Computed values

Formula  Symmetry  System  Theory  Remark  Result  measured
Ba8Zn7Pt(CO3)8F16  Pm, monoclinic  -  r²SCAN  -  bulk modulus 66 GPa  -
InVO4  I4_1/amd, tetragonal  -  r²SCAN  -  density ρ 5.20 g/cm^3; E_compound − E_competing phases 61 meV per atom; cohesive energy 5.29 eV/atom  InVO4 (phase not stated): density = 4.61 g/cm³ (crystalline phase)
UPtGa  P-62m, hexagonal  -  r²SCAN  -  bulk modulus 126 GPa  -
Cu2InAlSe2S2  P1  -  HSE  -  calculated bandgap energy 1.8 eV  -
Sr2Ti3Nb4O18  P2_1/c, monoclinic  -  GW (G0W0 from r²SCAN)  -  calculated bandgap energy 4.7 eV  -
SnGe2Si  I-42d  -  r²SCAN+rVV10  -  modulus of elasticity in shear 49 GPa; E 119 GPa  -
ordered Sn0.75Ge0.25  P-4m2, tetragonal  -  r²SCAN  -  contribution of {001} to the surface area of the equilibrium crystal shape (ECS) 4 %  -
ordered Ba0.5Ca0.5Te  R-3m, rhombohedral  -  HSE  -  calculated bandgap energy 2.1 eV  -
PbY3N2  P6_3/mmc, hexagonal  -  r²SCAN  -  magnetic moment per atom 0.0 Bohr magnetons per atom  -
Hg3TeSe2(22-1) surface  Cc, monoclinic  -  r²SCAN+rVV10  -  specific surface energy 0.3 J/m^2  -
trilayer nickelate La4Ni3O8  -  -  r²SCAN+U  -  magnetic moment per atom 0.0 Bohr magnetons per atom  -
K3SbS3(100) surface  P2_13, cubic  -  band alignment in G0W0 (on r²SCAN's bands)  about 0.7 eV more on a face of like energy  IP (G0W0) 5.51 eV; EA (G0W0) 0.99 eV; O₂/H₂O redox energy at pH 7 relative to the G0W0 quasiparticle VBM 0.25 eV; min(HER margin, OER margin) at pH = 7 (G0W0, lowest-energy facet) 0.25 eV  -
Sc3Zr2In3  P6_3/mcm, hexagonal  -  r²SCAN  -  magnetic moment per atom 0.0 Bohr magnetons per atom  -
SrCaSn(100) surface  Pnma, orthorhombic  -  r²SCAN  -  specific surface energy 0.6 J/m^2  -
NiIrCl6  P-31c, trigonal  -  r²SCAN+rVV10  -  exfoliation energy 16.5 meV/Å²  -
Cu2In2Te3S  C2, monoclinic  -  r²SCAN  -  clamped-ion permittivity ε_∞ computed with the r2SCAN functional 11.34  -
HfPd5Si(001) surface  P4/mmm, tetragonal  -  r²SCAN  -  WF 5.2 eV  -
La2Pd6P3(11-21) surface  P-62m, hexagonal  -  GGA-PBEsol  -  specific surface energy 1.3 J/m^2  -
Sc5Co2(111) surface  C2/c, monoclinic  without spin polarization  r²SCAN  -  specific surface energy 1.3 J/m^2  -
Zr10Ga3Bi3  P-62m, hexagonal  -  r²SCAN  -  ΔH_f -0.5 eV/atom  -
AgSbP2Te6(0001) surface  R-3, rhombohedral  -  r²SCAN+rVV10  -  specific surface energy 0.1 J/m^2  -
Cu3Sn4(100) surface  C2/m, monoclinic  -  r²SCAN  -  WF 4.4 eV  -
ordered W0.5Mo0.5  Fd-3m, cubic  iron dissolved at low concentration  r²SCAN  -  solution energy of Fe relative to its pure element 0.67 eV; enthalpy of solution of Fe at saturation 0.67 eV; misfit volume of Fe -2.8 Å3  -
EuNiIn5  P4/mmm, tetragonal  -  r²SCAN  -  bulk modulus 61 GPa  -
ZrNi4Pd  F-43m  (110) surface  r²SCAN  -  specific surface energy 2.4 J/m^2  -
Ba2PtSn6  P-3m1, trigonal  -  r²SCAN  -  cell volume per atom 29 Å³ per atom  -
C3O6N8  P21212  -  r²SCAN+rVV10  -  bulk modulus 14 GPa  -
ZnIn4P4S  R3m  interstitial Mg  the study of a defect (r²SCAN, against HSE06's band edges)  -  defect formation energy for a midgap Fermi level, minimized over the allowed atomic chemical potentials 1.06 eV; interstitial formation energy at mid-gap (elemental reference) -0.33 eV  -
KSnO(AsO4)  Pna21  (100) surface  r²SCAN  -  specific surface energy 1.0 J/m^2  -
m-LaVO4  -  -  r²SCAN  -  calculated smallest valence-to-conduction band separation at the same k-point 4.03 eV  -
antiperovskite Sr3BiN  -  -  r²SCANh  -  calculated bandgap energy 1.1 eV  optical gap = 0.89 eV (at an unstated temperature, by diffuse reflectance, on a powder)
LaBiOSe2  P4/nmm  -  r²SCAN+D4  -  interlayer sliding barrier 14.07 meV/Å²; sliding barrier ΔE_slide (larger value if there are two inequivalent gaps) 14.07 meV/Å²  -